DFT results

DFT-r2SCAN predicts that N substituting for O (3-fold site) in ZnWO4 (space group P2/c) (6.25% N) has an a-axis lattice constant of 4.683 Å, a b-axis length of 5.735 Å, a c of 4.929 Å, an average nearest-neighbor distance at the 3-coordinate dopant site of 2.048 Å and a relative change in volume per atom of 0.702 %.
TPSS gives CrBr3 (space group R-3) a net spin moment of 0.75 μB per atom. Experimentally, CrBr3 (R-3) has a saturation moment per atom of 0.75 μB (layered rhombohedral, magnetization).
DFT-PBE predicts that O_N (site 3 of 3) in orthorhombic Ti4NbN5 (space group Immm) (10% O substitution) has an a-axis lattice constant of 3.031 Å, a b-axis length of 4.302 Å, a c of 15.20 Å, an average nearest-neighbor distance at the 6-coordinate dopant site of 2.247 Å and a relative change in volume per atom of 0.622 %.
HSE06@PBE gives neutral In_Ga (site 2 of 2) in trigonal InGa2Al3N6 (space group P3m1) (cell size N_atoms = 36) a calculated maximum bandgap in the neighbourhood of the Fermi energy of 2.209 eV and a calculated HOMO-LUMO energy gap ΔE_HL of 2.209 eV.
DFT-PBEsol predicts that the (001) facet of gamma-CuTi-type ZrAg (6.5 Å thick) has a DOS near E_F (about ±0.2 eV) of 2.056 states/eV per atom.
DFT-PBE predicts that monoclinic ordered Ge0.5Si0.5O2 (space group P2_1/c) has an a-axis lattice constant of 5.170 Å, a b-axis length of 4.368 Å and a c of 5.168 Å.
PET-MAD-S 1.6+D3(BJ) (machine-learned potential) predicts that monoclinic Ga3AlN2P2 (space group Cm) has a cell volume per atom of 15.1 A^3/atom.
DFT-PBEsol predicts that the (110) facet of tetragonal TiNiCuZn (space group P4mm) (8.6 Å thick) (remark: doubtful: it includes the strain energy of another functional's geometry) has a surface energy of 1.61 J/m^2.
DFT-PBE predicts that neutral Al_i in orthorhombic AgCd2AlTe4 (space group Pmm2) (32-atom cell, chemical potentials of the pure elements) (remark: doubtful: it includes the strain energy of another functional's geometry) has a formation energy E_f of 1.28 eV.
PET-OMAD-S (machine-learned potential) gives Tl4InGa3Se8 (space group P-42m) an E_form of -0.52 eV/atom.
DFT-PBE predicts that the (100) facet of tetragonal LaPd2Si2 (space group I4/mmm) (6.5 Å thick) has a mean nearest-neighbour (NN) spacing of 2.583 Å, a z_max − z_min of the slab's atomic positions of 4.426 Å and a shortest nearest-neighbor distance of 2.371 Å.
r²SCAN+D3(BJ) gives rhombohedral ordered Ga0.5Al1.5O3 (space group R-3) a cell volume per atom of 9.2 A^3/atom.
WC gives the (100) facet of orthorhombic Ga3PAs2 (space group Pmn2_1) (5.9 Å thick) an electron affinity (EA) of 4.93 eV.
DFT-r2SCAN predicts that the (110) facet of zincblende boron phosphide (14.4 Å thick) has an ionization potential (IP) of 5.69 eV.
DFT (LDA) predicts that the (001) surface of Ruddlesden-Popper Ba2SnO4 (space group I4/mmm) (13.2 Å film) has a mean nearest-neighbour (NN) spacing of 2.228 Å, a z_max − z_min of the slab's atomic positions of 10.62 Å and a shortest nearest-neighbor distance of 2.022 Å.
DFT-PBE predicts that the (10-10) facet of trigonal Mo3CrN4 (space group P-3m1) (4.9 Å thick) (remark: doubtful) has a mean nearest-neighbour (NN) spacing of 2.044 Å, a z_max − z_min of the slab's atomic positions of 4.135 Å and a shortest nearest-neighbor distance of 1.927 Å.